Computed values

| crystal | space group | system | method | volume [Å³ per atom] | experimental value |
|---|---|---|---|---|---|
| InGaN2 | R3m | +3% uniaxial strain along [0001] | GFN1-xTB (tight binding) | 15 | - |
| body-centered cubic elemental rubidium | - | - | rev-vdW-DF2 | 86 | volume 88.56 Å³/atom (90 K, diffraction) |
| ordered LaSb<sub>0.5</sub>P<sub>0.5</sub> | P4/mmm, No. 123 | - | DFT (PBEsol) | 30 | - |
| full-Heusler ScPd<sub>2</sub>Sn | - | - | DFT (PBEsol) | 17 | volume 17.19 Å³/atom (diffraction) |
| ordered Si<sub>0.5</sub>Ge<sub>0.5</sub> | P-6m2, No. 187 | - | r2SCAN meta-GGA | 21 | - |
| In2 Ir1 Li1 | Fm-3m, No. 225 | - | PET-OMAD-S (machine-learned potential) | 17 | volume 16.88 Å³/atom (diffraction) |
| PbTiO3 | P4mm | +0.75% biaxial strain in the (001) plane | DFT (PBEsol) | 12 | unstrained PbTiO3 (P4mm): volume 12.67 Å³/atom (158 K, diffraction) |
| B2 cobalt monoaluminide | Pm-3m, No. 221 | - | EAM (force field) | 13 | - |